crystal & symmetry & case & functional & remark & result & observed \\
\hline
MgScLuO4 & I4mm & - & SevenNet-l3i5 (machine-learned potential) & - & formation energy from the elements -2.9 eV per atom & - \\
GaAlBi2 & R3m & - & DFT (PBEsol) & - & B0 43 GPa & - \\
CdNiTiTe4 & - & atomically thin sheet, biaxial strain ε∥ = +0.5% & DFT (PBE) & doubtful & work function φ 4.6 eV & - \\
In4TeSeS2 & - & sheet, -1% uniaxial strain in its plane, at right angles to a shortest lattice vector & DFT (r2SCAN) & - & electron effective mass m* 0.23 mₑ & - \\
SnSiO4 & P2 & - & HSE06@PBE & - & theoretical electronic band gap 4.0 eV & - \\
PbGe7 & I-42m & - & DFT (PBE) & - & cell volume per atom 26 Å³ per atom & - \\
Zn2Cd2Se3Te & Pmm2 & - & SevenNet-l3i5 (machine-learned potential) & - & formation energy from the elements -0.6 eV per atom & - \\
TiMoGeSi3 & C2 & - & DFT (PBEsol) & - & minimum first-shell coordination distance d_min of Ge 2.511 Å; d_max from Ge to its first coordination shell 2.788 Å & - \\
MgZnO2 & P3m1 & +1.5% biaxial strain in (0001), no Poisson relaxation & WC & - & theoretical electronic band gap 1.6 eV & Mg0.5Zn0.5O (alloy): band gap = 4.5 eV (film) \\
TlGaTeSe & Amm2 & - & DFT (PBE) & - & harmonic mean of the directional hole effective masses 0.462 mₑ & - \\
SrPbTi2O6 & Pmm2 & - & DFT (PBEsol) & doubtful & electron effective mass m* 0.66 mₑ & - \\
Ba2SrTi3O9 & Cmmm & -3.6% uniaxial strain along [010] & rigid-ion Morse (force field) & - & E(ε) − E(0) 13.20 meV/atom; uniaxial tensile stress (negative in compression) -9.574 GPa & - \\
GeSi3O8 & C2/m & -0.5% (100) biaxial strain & CHGNet 0.3.0 (machine-learned potential) & - & cell volume per atom 8 Å³ per atom & - \\
InB4As5 & R3m & - & SevenNet-l3i5 (machine-learned potential) & doubtful: it relaxed to a cell whose proportions differ from the given one's by over 8% & B0 87 GPa & - \\
FeCoNi & P2/m & uniaxial [001] strain of -0.8% & EAM (force field) & - & cell volume per atom 11 Å³ per atom & - \\
Al2PSb & R3m & - & DFT (PBEsol) & - & lowest zone-center optical phonon frequency (negative if imaginary) 70.17 cm-1 & - \\
zincblende InSb & F-43m & at a pressure of 2 GPa & DFT (PBE) & - & cell volume per atom 35 Å³ per atom & InSb (F-43m) at ambient pressure: volume = 34.12 Å³/atom (diffraction) \\
Ni & Fm-3m & - & AM05 & - & net magnetization 0.6 μ_B/atom & saturation moment per atom = 0.6 μB (bulk) \\
Ca2Br3Cl & Pm & +2.4% uniaxial strain along [001] & DFT (PBEsol) & - & E(ε) − E(0) 0.851 meV/atom; uniaxial tensile stress (negative in compression) 0.404 GPa & - \\
Ba2SnTiO6 & Fm-3m & - & DFT (LDA) & - & theoretical electronic band gap 2.6 eV & - \\
Sn4GeS3Te2 & R3m & -0.5% (0001) biaxial strain & PET-OMAD-S (machine-learned potential) & - & E(ε) − E(0) 0.208 meV/atom; average in-plane stress (tensile positive) -0.282 GPa & - \\
Cu3PSb & Pmm2 & - & DFT (PBEsol) & - & formation energy from the elements 0.1 eV per atom & - \\
BaAlGa & P-6m2 & - & DFT (PBEsol) & without LO-TO splitting & ω_max(Γ) 269 cm-1 & - \\
Sn5Ge4Si & R3m & - & SevenNet-l3i5 (machine-learned potential) & without LO-TO splitting & ω_max(Γ) 297 cm-1 & - \\
HfTiN2 & P-6m2 & sheared by +0.75% between the [11-20] and [1-100] axes & DFT (r2SCAN) & doubtful & Fermi velocity averaged over the Fermi surface 4.203 10⁵ m/s & - \\
CsICl2 & R-3m & - & DFT (LDA) & - & cell volume per atom 31 Å³ per atom & volume = 35.27 Å³/atom (diffraction) \\
Sc2AlBN4 & Cm & - & DFT (r2SCAN) & doubtful & electron effective mass m* 0.98 mₑ & - \\
CeLaTe6 & - & atomically thin sheet, biaxial strain ε∥ = +1% & DFT (r2SCAN) & doubtful & net magnetization 0.1 μ_B/atom & - \\
AuGaSe2 & P-6m2 & - & PBE+D3(BJ) & - & average DOS within approximately ±0.4 eV of the Fermi level 0.616 states/eV per atom & - \\
CoNi3Sn4 & P2/m & - & MACE-MPA-0 (machine-learned potential) & - & formation energy from the elements -0.2 eV per atom & - \\
Ge13Si & R3m & -1.5% biaxial strain in the (10-10) plane & PBEsol0 & - & theoretical electronic band gap 1.3 eV & - \\
In3Sn & Cmmm & +1.5% biaxial strain in (010), no Poisson relaxation & PET-OMAD-S (machine-learned potential) & doubtful: it relaxed to a cell whose proportions differ from the given one's by over 8% & lowest zone-center optical phonon frequency (negative if imaginary) 29.45 cm-1 & - \\